DFT results

compound, symmetry, case, method, remark, result, measured
Fe2C, Pnnm, spins alternating (100) planes, DFT-PBEsol, -, cell length a 4.393 Å; b 4.332 Å; length of lattice vector c 2.806 Å; ρ_calc 7.693 g/cm³; average nearest-neighbor distance 1.888 Å, "Fe2C (Pnnm): a = 4.318 Å (nanostructure, quoted experiment, on the paper's own axes); Fe2C (phase not stated): density = 7.16 g/cm³ (X-ray density)"
NiCoSi4, R-3m, -, PET-OMat-S (machine-learned potential), -, atomic volume 13.0 A^3/atom, -
GeSe2O6, P21/c, on the lattice of TiSe2O6, DFT-PBE, -, average nearest-neighbor distance 1.762 Å; Ge-site bond length averaged over the 6 nearest neighbours 1.954 Å, -
Ga6N5P, Cm, -, GFN1-xTB (tight binding), -, lowest zone-centre optic mode frequency (negative when imaginary) 57.41 cm^-1, -
W3MoO12, P4, -1.5% (001) biaxial strain, DFT-PBEsol, -, cell length a 5.161 Å; length of lattice vector c 7.923 Å; ρ_calc 6.604 g/cm³; average nearest-neighbor distance 1.822 Å; minimum first-shell coordination distance d_min of W 1.750 Å; distance from tungsten to the furthest atom in its first coordination sphere 1.899 Å, -
B1 TaC, -, -, AM05, -, atomic volume 10.9 A^3/atom, volume = 11.04 Å³/atom (diffraction)
CaMn4BiO7, C2, -, DFT-r2SCAN, -, magnetization M 0.00 Bohr magnetons per atom, -
AuZnAl, F-43m, -, MACE-MPA-0 (machine-learned potential), -, Hill-averaged shear modulus GH 16.95 GPa; polycrystalline Young's modulus (Hill) 47.73 GPa; C11 98.96 GPa; C12 80.38 GPa; C44 25.33 GPa; ν (Hill average) 0.408, -
TlPbCl2Br, Pmma, at 1.5 GPa, DFT-PBEsol, -, atomic volume 32.8 A^3/atom, -
MgSnN2, P3m1, -1.6% (11-20) biaxial strain, MACE-MPA-0 (machine-learned potential), -, atomic volume 14.2 A^3/atom, -
CuAlO2, P4mm, -, PBEsol+U, -, DOS near EF (about ±0.2 eV) 0.117 states/eV per atom, -
SnGe3Si12, Cm, -, DFT-PBEsol, -, computed E_gap 0.15 eV, -
PtPd2NiSi2, P-4m2, -, PET-OMat-S (machine-learned potential), without LO-TO splitting, highest phonon wavenumber at q = 0 (without LO–TO splitting) 358 cm^-1, -
2H-WTe2, P63/mmc, +0.75% uniaxial strain along [1-100], rVV10, without LO-TO splitting, highest phonon wavenumber at q = 0 (without LO–TO splitting) 230 cm^-1, -
cubic Laves phase HfZn2, -, -, DFT-r2SCAN, without LO-TO splitting, highest phonon wavenumber at q = 0 (without LO–TO splitting) 281 cm^-1, -
BaLaFe2O6, R32, -, PBEsol+U, -, computed E_gap 0.00 eV, -
W2S3Se, P3m1, at 1.5 GPa, DFT-PBEsol, -, computed minimum direct energy gap 1.500 eV, -
CdCoO2, R-3m, -, LDA+U, "doubtful: the run may have ended in a false, metastable or unconverged electronic or spin state", DOS near EF (about ±0.2 eV) 1.018 states/eV per atom; Fermi velocity averaged over the Fermi surface 0.746 10⁵ m/s; spin polarization around the Fermi energy -99.60 %, -
La5YO9, P3m1, "+2.25% shear, axes [0001] and [1-100]", DFT-PBE, -, average nearest-neighbor distance 2.397 Å; minimum first-shell coordination distance d_min of La 2.340 Å; distance from lanthanum to the furthest atom in its first coordination sphere 2.816 Å, -
2H-TaS2, -, -, DFT (LDA), without LO-TO splitting, highest phonon wavenumber at q = 0 (without LO–TO splitting) 403 cm^-1, "highest zone-centre phonon = 400 cm⁻¹ (2H, Raman spectroscopy)"
MoCo3Ge4, R3, -, DFT-PBE, -, DOS near EF (about ±0.2 eV) 0.760 states/eV per atom; spin polarization around the Fermi energy -14.49 %; largest single-site spin moment (m_max) 0.536 Bohr magnetons, -
WMoSe2Te2, Cm, [010] axis strained uniaxially by +2.4%, GLLB-SC, -, computed minimum direct energy gap 1.364 eV, -
In3BN4, Cmc2_1, -, DFT-PBE, -, bulk modulus B0 145 GPa, -
MgPd, Pm-3m, with the lattice vectors of MgAu, DFT-PBE, -, bulk modulus B0 55 GPa, -
La2Zr2O7, Fd-3m, -1% uniaxial strain along [111], DFT-PBEsol, -, cell length a 10.72 Å; ρ_calc 6.167 g/cm³; average nearest-neighbor distance 2.153 Å; minimum first-shell coordination distance d_min of La 2.312 Å; distance from lanthanum to the furthest atom in its first coordination sphere 2.618 Å; strain averaged over the two transverse directions 0.273 %, "unstrained La2Zr2O7 (Fd-3m): a = 10.819 Å (powder XRD), density = 6.05 g/cm³"
ScZrCo4, F-43m, -, SevenNet-0 (machine-learned potential), -, Hill-averaged shear modulus GH 41.86 GPa; polycrystalline Young's modulus (Hill) 114.7 GPa; C11 188.4 GPa; C12 125.8 GPa; C44 50.82 GPa, -
Sc2GaAlO6, P-6m2, -, PW91, -, hole effective mass (harmonic mean over directions) 1.214 m_0, -
Cd3SeTe2, Imm2, +0.75% biaxial strain in the (010) plane, r²SCAN+rVV10, -, conduction-band effective mass 0.09 m_0, -
V2SnGeH2, Pmm2, -, PET-OMat-S (machine-learned potential), -, formation energy per atom -0.05 eV atom⁻¹, -
Ba3Ti2SnO9, Cmmm, "+2.25% shear, axes [010] and [100]", DFT-r2SCAN, -, average nearest-neighbor distance 2.153 Å; minimum first-shell coordination distance d_min of O 1.948 Å; distance from oxygen to the furthest atom in its first coordination sphere 2.104 Å, -
BiInSe3, -, 2D sheet, DFT-PBEsol, -, electron affinity χ 5.02 eV, -
GeSi7, P-43m, -0.75% biaxial strain in the (001) plane, PET-OMat-S (machine-learned potential), without LO-TO splitting, highest phonon wavenumber at q = 0 (without LO–TO splitting) 500 cm^-1, -